Calculated properties

crystal & space group & system & functional & remark & result & measured \\
\hline
tetragonal Sr₂OPo & P4/nmm & - & r2SCAN meta-GGA & - & static dielectric constant 13.0 & - \\
Ti2ZnN & P63/mmc & - & DFT (PBEsol) & - & atomic volume 12.8 A^3/atom & - \\
Al3P2As & Imm2 & at 2 GPa & HSE06 hybrid DFT & - & theoretical energy band gap 2.12 eV & - \\
HfSnS3Se & Cm & - & r²SCAN+D3(BJ) & - & theoretical energy band gap 1.06 eV & - \\
rhombohedral Cd₂Zn₂SeTe₃ & R3m & - & SCAN & - & theoretical energy band gap 0.49 eV & - \\
monoclinic Lu₂Sn₂O₇ & C2/m & - & HSE06 hybrid DFT & - & bulk elastic modulus 125 GPa & - \\
PtPdIn & C2/m & - & DFT (PBEsol) & without LO-TO splitting & top zone-centre optical mode 192 cm-1 & - \\
orthorhombic InGa₄Sb₅ & Imm2 & - & DFT (PBEsol) & - & atomic volume 29.7 A^3/atom & - \\
Al3GaGeSb2Te & Cm & - & HSE06 hybrid DFT & - & avg. distance from Ga to its 4 NNs 2.644 Å; avg. distance from Al to its 4 NNs 2.634 Å & - \\
antiferrodistortive SrTiO₃ & - & - & HSE06 hybrid DFT & - & atomic volume 11.8 A^3/atom & volume = 11.84 Å³/atom (diffraction) \\
BeSnP2 & I-42d & - & HSE06 hybrid DFT & - & theoretical direct gap Eg,dir 1.782 eV & - \\
trigonal Pb₄Hg₂Se₅Te & P3̄m1 & - & r2SCAN meta-GGA & - & mean density of states in a window of roughly ±0.4 eV centred on EF 0.191 states/eV per atom & - \\
tetragonal RuCo₃Al₄ & P4/mmm & - & HSE06 hybrid DFT & - & E_form -0.55 eV per atom & - \\
cubic CdTe & - & +3% uniaxial deformation along [001], cell otherwise fixed & PET-OMat-S (machine-learned potential) & - & elastic strain energy 4.538 meV per atom; uniaxial tensile stress (negative in compression) 1.312 GPa & - \\
cubic Tl₃TaSe₄ & I4̄3m & - & DFT (PBEsol) & without LO-TO splitting & top zone-centre optical mode 274 cm-1 & - \\
rhombohedral KLaS₂ & R3̄m & +1.5% [11̄00] uniaxial strain & SOGGA & - & elastic strain energy 1.277 meV per atom; uniaxial tensile stress (negative in compression) 1.027 GPa & - \\